Hf3SiN (space group Cmcm), (110) surface, 9.6 Å film; r2SCAN+SOC (remark: doubtful: it includes the strain energy of another functional's geometry); specific surface energy: 2.42 J/m^2
CdI2-type hafnium disulfide, Te at the Hf position (TeHf), 1 in 9; DFT-HSE06; computed widest DOS gap near the Fermi level E<sub>F</sub>: 2.085 eV; computed ε(lowest unoccupied) − ε(highest occupied): 2.085 eV [experimental value: undoped HfS2 (1T octahedral layered, P-3m1): band gap = 1.96 eV]